{"compound": "half-Heusler ScNiSb", "method": "PET-OMat-S (machine-learned potential)", "volume per atom [Å³ per atom]": 18.9}
{"compound": "tetragonal Fe₂Co₃Ag₃", "space_group": "P4mm", "method": "DFT (LDA)", "magnetic moment [μB per atom]": 1.27}
{"compound": "trigonal TaW₂MoSe₈", "space_group": "P3m1", "system": "(0001)-plane biaxial strain: -3.6%", "method": "PBE+D3(BJ)", "volume per atom [Å³ per atom]": 19.0}
{"compound": "Zn2SiO4", "space_group": "I-42d", "system": "-2% biaxial strain in the (001) plane", "measured": "unstrained Zn2SiO4 (R-3): volume = 12.46 Å³/atom (diffraction)", "method": "SevenNet-0 (machine-learned potential)", "volume per atom [Å³ per atom]": 11.7}